Calculated properties

DFT-PBE predicts that In2Ga2AlP5 in R3m, no. 160 has a lattice constant a of 4.023 Å, a lattice parameter c of 49.42 Å, a ρ_calc of 3.963 g cm⁻³, an average distance from each atom to its closest neighbor of 2.419 Å, a minimum first-shell distance around Ga of 2.377 Å and a distance from gallium to the furthest atom in its first coordination sphere of 2.442 Å.
SevenNet-l3i5 (machine-learned potential) gives CdAl4 in R-3m, no. 166 (+2% uniaxial deformation along [11-20]) an E_strain of 0.847 meV per atom and a uniaxial stress (tension positive) of 0.683 GPa.
rev-vdW-DF2 gives 3R-molybdenum diselenide ((0001) biaxial strain, ε∥ = +1%, ε⊥ = 0) an average distance from each atom to its closest neighbor of 2.547 Å, a minimum first-shell distance around Se of 2.547 Å and a distance from selenium to the furthest atom in its first coordination sphere of 2.548 Å.
DFT (LDA) gives GeO2 (germanium dioxide) in C2221, no. 20 an electron effective mass m* of 0.48 m_0.
MACE-MPA-0 (machine-learned potential) predicts that omeiite (OsAs2) has a V/N of 17 A^3/atom. Measurements on it find a volume of 16.66 Å³/atom (298 K, diffraction).
MACE-MPA-0 (machine-learned potential) predicts that SnPb3Te4 in Pm-3m, no. 221 (remark: without LO-TO splitting) has a highest Γ-point phonon frequency of 72 cm-1. In the lab, Sn0.25Pb0.75Te (alloy, Fm-3m) shows a highest zone-centre phonon of 35.7 cm⁻¹ (film, 300 K, infrared reflectivity).
DFT-PBEsol gives 2H-silicon carbide (pressurized to 10 GPa) a low-frequency dielectric constant of 10. Measurements on SiC (4H, P63mc) at ambient pressure find a static permittivity of 10.2.
PET-OMAD-S (machine-learned potential) predicts that Na4Rh2HgSi in R3m, no. 160 has an elastic constant C11 of 58.91 GPa, an elastic constant C12 of 84.19 GPa, an elastic constant C13 of 26.03 GPa, an elastic constant C33 of 39.89 GPa and an elastic constant C44 of 11.84 GPa.
MACE-MPA-0 (machine-learned potential) predicts that ordered Cd0.5Mg0.5Cl2 in I-4, no. 82 (remark: doubtful: it relaxed to a cell whose proportions differ from the given one's by over 8%) has a G_VRH of 2.94 GPa, a Young's modulus E in the Hill approximation of 7.40 GPa, an elastic constant C11 of 8.23 GPa, an elastic constant C12 of 1.48 GPa, an elastic constant C13 of 5.00 GPa and an elastic constant C33 of 9.62 GPa.
GW (G₀W₀@PBE) gives cubic perovskite lanthanum aluminate (+2% uniaxial deformation along [110]) a computed energy gap of 4.5 eV. As measured, unstrained LaAlO3 (perovskite) has a band gap of 5.6 eV (d-state bandgap).
DFT (LDA) predicts that TiGa in P4/mmm (on the lattice of MnGa) has an electronic density of states near the Fermi level (within about 0.2 eV) of 0.563 states/eV per atom and a mean Fermi velocity ⟨vF⟩ of 4.950 10⁵ m/s.
MACE-MPA-0 (machine-learned potential) gives La2ScAlO6 in P21/c, no. 14 a V/N of 12 A^3/atom.
WC gives ordered SnS0.5Se0.5 in R-3m, no. 166 (remark: doubtful: it includes the strain energy of another functional's geometry) an E_form of -0.4 eV per atom.
DFT-PBE gives CuAlO2 (copper aluminum oxide) in I-42d, no. 122 ((001) biaxial strain, ε = +0.8%) (remark: doubtful) an electronic density of states near the Fermi level (within about 0.2 eV) of 0.069 states/eV per atom.
DFT (LDA) predicts that NiZn in R-3m, no. 166 (using the CuZn cell parameters) has an average distance from each atom to its closest neighbor of 2.547 Å and an average nearest-neighbor distance at the 12-coordinate Ni site of 2.566 Å.
PET-OMAD-S (machine-learned potential) gives Pb2SnNb3O9 in P-3m1, no. 164 ((0001) biaxial strain, ε = +0.8%) an E_strain of 0.807 meV per atom and a mean biaxial stress (tension positive) of 1.242 GPa.
HSEsol gives a sheet of InSbSeTe2 (-0.5% biaxial strain in its plane) (remark: doubtful) an IP of 5.9 eV.
rigid-ion Morse (force field) predicts that ordered Sn0.25Si0.75O2 in C2/m, no. 12 (-3% uniaxial deformation along [010]) has an E_strain of 10.19 meV per atom and a uniaxial stress (tension positive) of -12.33 GPa.
DFT-r2SCAN gives KCu2NbSe4 in Ama2, no. 40 (remark: doubtful) a directionally averaged hole effective mass (harmonic mean) of 0.959 m_0.
PET-OMat-S (machine-learned potential) predicts that Bi2MnAlO6 in P4/mmm, no. 123 has a frequency of the lowest Γ-point optical mode (negative values denote imaginary frequencies) of -185.1 cm-1.
DFT-PBEsol predicts that Rb2N2O3Se2S in Pm (+1.6% biaxial strain in the (001) plane, other dimensions held) has an average distance from each atom to its closest neighbor of 1.769 Å, a minimum first-shell distance around N of 1.243 Å and a distance from nitrogen to the furthest atom in its first coordination sphere of 1.249 Å.
MACE-MPA-0+D3(BJ) (machine-learned potential) gives ordered Sc0.6Ga0.4N in C2/m, no. 12 ((001) biaxial strain, ε = -0.75%) an E_strain of 1.600 meV per atom and a mean biaxial stress (tension positive) of -3.302 GPa.
PBE+U predicts that CaMn2F10 in C2, no. 5 has a maximum atom-resolved spin moment of 2.910 μ_B.
rSCAN gives TiNbN2 in P4/mmm, no. 123 ((110) biaxial strain, ε = +0.8%) (remark: doubtful) a mean Fermi velocity ⟨vF⟩ of 7.442 10⁵ m/s.
DFT (LDA) gives a sheet of NiSBr (+1.5% uniaxial strain along a shortest lattice vector) an electronic density of states near the Fermi level (within about 0.2 eV) of 0.644 states/eV per atom, an E_strain of 1.400 meV per atom and a uniaxial stress as force per unit width (positive for tension) of 1.287 N/m.
DFT-PBE predicts that HfN (hafnium nitride) in P-6m2, no. 187 has a V/N of 12 A^3/atom. In the lab, HfN (Fm-3m) shows a volume of 11.53 Å³/atom (diffraction).
DFT (LDA) predicts that CaZrO3 (calcium zirconate) in P3m1, no. 156 ((0001) biaxial strain, ε = -1%) has a lattice strain perpendicular to the (0001) planes of 1.124 %.
DFT-PBE gives HfSiO4 in P-421m (remark: without LO-TO splitting) a highest Γ-point phonon frequency of 849 cm-1. In the lab, HfSiO4 (I41/amd) shows a highest zone-centre phonon of 1018 cm⁻¹ (Raman spectroscopy).
DFT-PBE gives Nb2O5 (niobium pentoxide) in P2/m, no. 10 a V/N of 14 A^3/atom. In experiments on Nb2O5 (C2/c), the volume is 11.91 Å³/atom (diffraction).
DFT-r2SCAN predicts that In6AlP5As2 in I4mm, no. 107 has an electronic density of states near the Fermi level (within about 0.4 eV) of 0.380 states/eV per atom.
MACE-MPA-0 (machine-learned potential) gives TaWTiN3 in P-6, no. 174 an elastic constant C44 of 93.16 GPa, a ν (Hill average) of 0.396, a longitudinal wave speed cL in a polycrystal of 5.656 km/s, a S-wave velocity of the polycrystalline material of 2.346 km/s and a θD from elastic constants of 359.2 K.
DFT-PBE predicts that TlIn3SbBi3 in Amm2, no. 38 ((001) biaxial strain, ε = +3%) has a distance from antimony to the furthest atom in its first coordination sphere of 3.867 Å and a lattice strain perpendicular to the (001) planes of -4.271 %.